When Ti3MoRuCo (P4mm) (+1% biaxial strain in the (001) plane) is calculated with MACE-MPA-0 (machine-learned potential), the ΔE vs. the undeformed cell is 3.113 meV atom⁻¹ and the average in-plane stress (σ_xx + σ_yy)/2 (tensile > 0) is 3.397 GPa.
As measured, In0.5Ga0.5N (alloy, wurtzite, P63mc) has a band gap of 1.75 eV (film, 295 K, optical absorption). When InGaN2 (P3m1) (at 6 GPa) is calculated with HSE06@PBE, the calculated E_gap is 1.53 eV.
In experiments on Ag2O (Pn-3m), the highest zone-centre phonon is 540 cm⁻¹ (powder, 300 K, far-infrared absorption). When cubic silver oxide is calculated with PBEsol (remark: without LO-TO splitting), the highest-frequency Γ mode without LO–TO splitting is 566 cm⁻¹.
When unstrained CdH2O2 (CdI2 type, P-3m1) is measured, a = 3.48, c = 4.67 Å. When unstrained CdH2O2 (hexagonal, P-3m1) is measured, the density is 4.79 g/cm³. When hexagonal CdH2O2 (+1.5% uniaxial strain along [11-20]) is calculated with r²SCAN+rVV10, the unit-cell parameter a is 3.507 angstrom, the length of lattice vector c is 4.534 angstrom, the ρ_calc is 4.982 g/cm³, the average distance from each atom to its closest neighbor is 1.236 angstrom, the distance from oxygen to the closest atom in its first coordination shell is 0.969 angstrom and the longest O bond length in the first coordination shell is 0.969 angstrom.
When ZrHf4N5 (R-3m) (-0.5% uniaxial strain along [11-20]) is calculated with PBEsol, the length of lattice vector c is 39.19 angstrom, the ρ_calc is 12.75 g/cm³, the average distance from each atom to its closest neighbor is 2.239 angstrom, the distance from hafnium to the closest atom in its first coordination shell is 2.218 angstrom, the longest Hf bond length in the first coordination shell is 2.254 angstrom and the average transverse strain is 0.154 %.
When Nb2HfPb3O9 (Cmmm) is calculated with PBEsol, the volume per atom is 13.4 Å³ per atom.
We ran SevenNet-l3i5 (machine-learned potential) on Ca2TiMnO6 (Fm-3m) (remark: not the ground state) and found that its B_0 is 170 GPa.
We ran PET-OMAD-S (machine-learned potential) on NbTa3Si4 (Pmmm) and found that its volume per atom is 15.4 Å³ per atom.
When Mo2Hf2N3 (R3m) is calculated with PET-OMat-S (machine-learned potential), the volume per atom is 12.3 Å³ per atom.
When AlIn2PSb2 (Imm2) is calculated with r²SCAN+rVV10 (remark: doubtful: it includes the strain energy of another functional's geometry), the formation energy from the elements is -0.24 eV per atom.
When GaInNAs (R3m) is calculated with SevenNet-l3i5 (machine-learned potential), the Voigt–Reuss–Hill shear modulus is 26.55 GPa, the Hill Young's modulus E_H is 70.99 GPa, the single-crystal elastic constant C11 is 115.0 GPa, the single-crystal elastic constant C12 is 59.80 GPa, the single-crystal elastic constant C13 is 42.18 GPa and the single-crystal elastic constant C33 is 134.9 GPa.
When CdZnO2 (P3m1) (-2.4% biaxial strain in the (0001) plane) is calculated with PBE, the volume per atom is 14.3 Å³ per atom.
We ran PET-OMat-S (machine-learned potential) on Cr5Te8 (P-3m1) (+1% biaxial strain in the (0001) plane) and found that its volume per atom is 25.4 Å³ per atom.
When SnMgSeTe (P-6m2) (at 1 GPa) is calculated with r²SCAN, the electronic density of states near the Fermi level (within about 0.2 eV) is 0.511 states/eV per atom.
Experimentally, unstrained BaFeO3 (cubic perovskite, Pm-3m) has a saturation moment per atom of 0.7 μB (powder, in a saturating field, magnetisation). We ran PBEsol on BaFeO3 (P63/mmc) (+6.75% shear strain between [1-100] and [11-20]) and found that its magnetization M is 0.40 μB/atom.
When Al5AuS8 (F-43m) is calculated with AM05, the B_0 is 91 GPa.